C16H11Cl4CsO6 (P-1): calculated and measured properties

Volume
- calculated, r2SCAN+rVV10: 12.71 Å³/atom
- lab: 13.37 Å³/atom (200 K, diffraction)